compound, space group, case, method, remark, result, experimental value
CsTaO3, #65, -, HSE06, -, calculated smallest direct gap 3.632 eV, -
Zr2VAl3, #166, uniaxial strain ε = -2.4% along [0001], r2SCAN, -, lattice constant a 5.338 Å; lattice constant c 12.75 Å; density 4.978 g/cm³; mean distance to the nearest neighbour 2.763 Å; shortest distance from V to its first shell of neighbours 2.624 Å; longest distance from V to its first shell of neighbours 2.624 Å, -
FeWF6, Fm-3m, -, PBEsol, without LO-TO splitting, top optical phonon 569 cm-1, -
Cs2SrH4, I4/mmm, -, PET-MAD-S 1.6+D3(BJ) (machine-learned potential), -, bulk modulus 15 GPa, -
FeS, P63/mmc, -, PBEsol, doubtful, lowest optical phonon at the zone centre (negative if imaginary) 76.49 cm⁻¹, -
Mo2Co3Ni, #187, -, PBEsol, doubtful, energy of formation 0.19 eV/atom, -
K2SiH6, P-3m1, -, rMS-RPBEl, -, mean electron mass 0.49 m_e, -
VFePt2, #123, -, r2SCAN, doubtful, net moment 0.24 μB/atom, -
AlSiP, #156, -, PET-MAD-S 1.6+D3(BJ) (machine-learned potential), -, mean lattice thermal conductivity at 300 K 93.20 W/(m K); lattice thermal conductivity across the c axis at 300 K 97.02 W/(m K); lattice thermal conductivity along the c axis at 300 K 85.55 W/(m K); mean lattice thermal conductivity at 300 K with a single isotope of each element 94.69 W/(m K), -
BaSi2, P4332, "+2% biaxial strain in the (111) plane, other dimensions held", PBEsol, -, lowest optical phonon at the zone centre (negative if imaginary) 51.85 cm⁻¹, -
LaInCN2O2, #156, -, HSE06, -, calculated band gap 3.61 eV, -
AsTe2, #12, -, r2SCAN, without LO-TO splitting, top optical phonon 204 cm-1, -
SnHfO3, P21/m, on the lattice of PbHfO3, r2SCAN, -, calculated smallest direct gap 2.696 eV, -
Sr2Bi2S7, #74, -, PBEsol, without LO-TO splitting, top optical phonon 290 cm-1, -
Zr2Te3SeCl4, #8, shear strain of +1.5% between the [100] and [010] directions, r2SCAN, -, energy relative to the unstrained cell 0.518 meV/atom; shear stress 0.368 GPa, -
Pb5SnS4Se2, P-3m1, +1.2% biaxial strain in the (11-20) plane, LC-ωPBE, -, "calculated smallest direct gap 4.377 eV; energy relative to the unstrained cell 2.628 meV/atom; mean in-plane stress, positive in tension 1.293 GPa", -
sphalerite-type CdTe, -, uniaxial strain ε = +1.5% along [110], r2SCAN, -, volume 35.4 Å³/atom, unstrained CdTe (F-43m): volume = 34.01 Å³/atom (diffraction)
Ni4HgSb, C2/m, -, MACE-MPA-0 (machine-learned potential), -, volume 14.1 Å³/atom, -
tetragonal TlInTe2, I4/mcm, at 1.5 GPa, HSE06, -, calculated band gap 0.84 eV, TlInTe2 (I4/mcm) at ambient pressure: band gap = 0.86 eV (indirect)
TiIrCoAl, #216, -, PET-OMat-S (machine-learned potential), -, lowest optical phonon at the zone centre (negative if imaginary) 176.3 cm⁻¹, -
CoPd3, #123, "biaxial ε∥ = -2%, (001) plane", PBEsol, -, lattice constant a 2.643 Å; lattice constant c 7.704 Å; density 11.67 g/cm³; mean distance to the nearest neighbour 2.598 Å; shortest distance from Co to its first shell of neighbours 2.584 Å; longest distance from Co to its first shell of neighbours 2.643 Å, -
WTa2V3C3, #156, -, LDA, -, volume 11.7 Å³/atom, -
AgBSe2, #9, -, PET-MAD-S 1.6 (machine-learned potential), -, shear modulus (Hill average) 12.29 GPa; Young's modulus (Hill average) 32.79 GPa; Poisson's ratio (Hill average) 0.334; longitudinal speed of sound in a polycrystal 3.175 km/s; transverse speed of sound in a polycrystal 1.587 km/s; elastic Debye temperature 185.0 K, -
IrPt3, #221, -, r2SCAN, -, electron-phonon coupling constant λ 0.506; electrons' mean free path at 300 K 5.393 nm, -
Zr2VFe3, #166, under an applied pressure of 8 GPa, PBEsol+DMFT, -, largest lasting moment of a d shell in the paramagnet 0.621 μB; largest instantaneous moment of a d shell 1.906 μB; mass enhancement of the quasiparticles 1.694, -
BaSr2Zn3O6, #5, under an applied pressure of 4.5 GPa, r2SCAN+SOC, -, volume 15.0 Å³/atom, -
PdPt2Bi2, #166, -, PET-OMat-S (machine-learned potential), -, bulk modulus 108 GPa, -
Heusler VNi2Al, -, -, r2SCAN, -, density 6.830 g/cm³; mean distance to the nearest neighbour 2.489 Å; lattice constant a 5.748 Å; mean distance from the V site to its 8 nearest neighbours 2.489 Å, a = 5.803 Å (experimental value quoted from da Rocha et al.)
Ag3AuInSn, #156, at the lattice parameters of Pd3AuInSn, PBEsol, -, "density of states within about 0.2 eV of the Fermi level 0.306 states/eV per atom; Drude plasma energy (mean over directions) 7.011 eV; Drude plasma energy (in the basal plane) 7.200 eV; Drude plasma energy (along c) 6.617 eV; resistivity times mean free path, ρλ (mean over directions) 11.08 10⁻¹⁶ Ω m²; resistivity times mean free path, ρλ (in the basal plane) 10.62 10⁻¹⁶ Ω m²", -
Co4PtNi, #191, under an applied pressure of 12 GPa, r2SCAN, -, net moment 1.49 μB/atom, -
ordered Cs0.5Rb0.5Li2As0.5P0.5, #25, -, rVV10+SOC, -, mean electron mass 0.23 m_e, -
Sr5Se2S2Te, Cm, -, PET-MAD-S 1.6 (machine-learned potential), -, volume 30.8 Å³/atom, -